Simulation summary

r2SCANh run on NaPdO6I (space group P312, no. 149), sulfur substitutional on oxygen (SO), x_S = 5.56% finished: calculated width of the largest electronic gap close to EF = 2.246 eV, calculated gap between the highest occupied and lowest unoccupied levels = 2.246 eV
r2SCAN+D3(BJ) run on CuBS2 (space group I-42d), Ta substituting for Cu, 1 in 8 finished: substitutional energy = 3.59 eV
HSE06 hybrid DFT run on Nb8Mo (space group I4/mmm, no. 139) finished: calculated E_gap = 0.00 eV
GGA-PBEsol run on orthorhombic ZnGeN2, (010) surface plane, 9.6-Å-thick slab finished: mean distance to the closest neighbouring atom = 1.872 Å, slab thickness between the outermost nuclei = 8.389 Å, shortest interatomic contact = 1.778 Å
GGA-PBEsol run on HfIrGe (space group P63mc, no. 186) finished: C33 = 204.7 GPa, C44 = 63.35 GPa, Poisson's ratio νH in the Hill approximation = 0.362, longitudinal sound speed in the polycrystalline material = 4.131 km s⁻¹, transverse sound velocity vt of the polycrystalline aggregate = 1.920 km s⁻¹, elastic-constant Debye temperature TD = 251.2 K; vs measured: HfIrGe (Pnma): Debye temperature 301 K (polycrystal, calorimetric, T^3 term of low-temperature specific heat)
WC run on Mg5Sc4 (space group I4/mmm) finished: electronic density of states near the Fermi level (within about 0.4 eV) = 1.014 states/eV per atom
PET-OMat-S (machine-learned potential) run on Hf2TaNi (space group P4/mmm, no. 123) finished: lowest optical phonon frequency at Γ (imaginary shown as negative) = 88.40 cm⁻¹
r2SCAN+D3(BJ) run on HfSnS4 (space group Pmc21, no. 26), two-dimensional structure, 2 monolayers finished: cleavage energy = 0.31 J m-2
HSE06 hybrid DFT run on Ti3MoCo2Si2Ge (space group Pm, no. 6) finished: electronic density of states near the Fermi level (within about 0.4 eV) = 0.355 states/eV per atom
r2SCAN meta-GGA run on Cd2HgO3 (space group R-3m, no. 166), (10-10) surface plane, 5.9-Å-thick slab finished: mean distance to the closest neighbouring atom = 2.045 Å, slab thickness between the outermost nuclei = 9.069 Å, shortest interatomic contact = 1.956 Å
GGA-PBEsol run on CuZn2P2O8 (space group P-1, no. 2), neutral oxygen monovacancy (VO) (site 3 of 4), 26-atom simulation cell, with respect to the elemental phases finished: formation energy E_f = 4.42 eV
HSE06 hybrid DFT run on In6N5As (space group P31m), neutral As-on-In antisite (site 1 of 3), 36-atom cell, from the pure elements (remark: doubtful: it includes the strain energy of another functional's geometry) finished: formation energy E_f = 2.74 eV
SCAN0 run on ordered In0.875Ga0.125As0.75Sb0.25 (space group Pm, no. 6), neutral indium monovacancy (VIn) (site 2 of 7), 32-site supercell (remark: doubtful: the moment doesn't fit the electron count, so bands are partly filled on this k-mesh) finished: calculated gap between the highest occupied and lowest unoccupied levels = 0.000 eV, M_tot per cell = 1.5 Bohr magnetons, largest atomic spin magnetic moment = 0.244 Bohr magnetons
GGA-PBEsol run on Mg3Y3Ir2Al (space group P31m) finished: electronic density of states near the Fermi level (within about 0.4 eV) = 0.615 states/eV per atom
DD-RSH-CAM run on ordered Mg0.5Zn0.5S0.5Se0.5 (space group P63mc, no. 186), neutral magnesium-on-zinc antisite (MgZn), 32-site supercell finished: calculated width of the largest electronic gap close to EF = 3.819 eV, calculated gap between the highest occupied and lowest unoccupied levels = 3.819 eV
r2SCAN meta-GGA run on NbW2Mo3 (space group Cmmm, no. 65), (010) surface plane, 9.5-Å-thick slab finished: mean distance to the closest neighbouring atom = 2.658 Å, slab thickness between the outermost nuclei = 7.703 Å, shortest interatomic contact = 2.619 Å
GGA-PBEsol run on YFe2GeP (space group I4mm, no. 107) (remark: without LO-TO splitting) finished: highest optical phonon frequency at Γ = 431 cm⁻¹
PET-OMat-S (machine-learned potential) run on SrNbIr (space group P4/nmm, no. 129) finished: formation energy = -0.32 eV atom⁻¹
r2SCAN meta-GGA run on InBiTe2 (space group Cm, no. 8) finished: mean atomic volume = 35.6 A^3/atom
r2SCAN meta-GGA run on CsHgBrI2 (space group P21/m, no. 11) finished: average electron effective mass = 0.55 m₀
GGA-PBEsol run on hexagonal ZnTiO3, rhenium substitutional on titanium (ReTi), 1 in every 8 substituted finished: M_tot per cell = 3 Bohr magnetons
r2SCAN meta-GGA run on bcc Au finished: electronic density of states near the Fermi level (within about 0.2 eV) = 0.270 states/eV per atom, mean Fermi velocity ⟨vF⟩ = 14.68 10⁵ m/s
HSE06 hybrid DFT run on Ca2PtZn3Ga4 (space group P-4m2) finished: electronic density of states near the Fermi level (within about 0.4 eV) = 0.374 states/eV per atom
GGA-PBEsol run on Pt3Ag2 (space group P-3m1, no. 164), zinc substitutional on platinum (ZnPt) (next to 3 Ag and 9 Pt), 1 in every 21 substituted finished: electronic density of states near the Fermi level (within about 0.4 eV) = 0.739 states/eV per atom
LAK run on Ti2CAs (space group P63/mmc), Al substituting for As, 25% Al finished: electronic density of states near the Fermi level (within about 0.4 eV) = 0.505 states/eV per atom
rev-vdW-DF2 run on Ca2Pt4Ga3Al (space group P-4m2), neutral Ca interstitial, 30-atom cell finished: electronic density of states near the Fermi level (within about 0.4 eV) = 0.403 states/eV per atom
vdW-DF3-opt2 run on barite-type KBF4, (100) surface plane, 13.0-Å-thick slab finished: calculated minimum vertical band gap = 6.869 eV
r2SCAN meta-GGA run on alpha-Ti3C2Si, niobium substitutional on silicon (NbSi), 1 in every 8 substituted finished: substitutional energy = 2.03 eV
WC run on LaScPt2Ge2 (space group P-3m1, no. 164), (11-20) surface plane, 8.7-Å-thick slab finished: electronic density of states near the Fermi level (within about 0.2 eV) = 0.567 states/eV per atom
r2SCAN meta-GGA run on ordered K2.5Li0.5Sb (space group R-3m, no. 166), (11-20) surface plane, 11.9-Å-thick slab finished: valence band maximum below the vacuum level = 2.83 eV
HSE06 hybrid DFT run on Sr2PdCuAs2 (space group P-6m2), (11-20) surface, 6.3 Å film finished: calculated E_gap = 0.00 eV
MACE-MPA-0 (machine-learned potential) run on AgCuAsO4 (space group I-4, no. 82), neutral silver-on-copper antisite (AgCu), 28-atom simulation cell, with respect to the elemental phases finished: formation energy E_f = 0.95 eV